First-principles data

formula, space group, case, functional, calculated smallest valence-to-conduction band gap at the same k-point [eV], measured
Ga5AlN6, P31m, -0.75% biaxial strain in the (0001) plane, optB88-vdW, 2.206, -
Cu2O, Pn-3m, -, DFT (r2SCAN), 0.771, band gap = 2.0 eV (bulk)
stishovite (SiO2), P42/mnm, -, hybrid DFT (HSE06), 7.795, "optical gap = 8.75 eV (single crystal, 290 K, optical absorption threshold)"
ScGe2SbSe5, P3m1, -, DFT (r2SCAN), 0.759, -
tetragonal scheelite NaO4I, -, +1.5% (001) biaxial strain, HSE06@PBE, 3.974, -
orthorhombic HfZr2SnO8, "Amm2, orthorhombic", -, LAK, 3.917, -
Al4P2AsSb, R3m, -, r²SCAN0, 2.222, -
trigonal In2AlGaN4, "P3m1, trigonal", -, PBEsol+D3(BJ), 0.623, -
trigonal HfZrSe4, "P-3m1, trigonal", shear strain of +2.4% between the [1-100] and [11-20] directions, DFT (r2SCAN), 1.179, -
anatase titanium dioxide, "I41/amd, tetragonal", +1.6% (100) biaxial strain, DFT (LDA), 2.356, "unstrained TiO2 (anatase, I41/amd): smallest direct gap = 3.5 eV"
rhombohedral LiCuCl2, "R-3m, rhombohedral", under 6 GPa, DFT-PBE, 2.558, -
AlBiO4, P3121, -, DFT-PBE, 1.461, -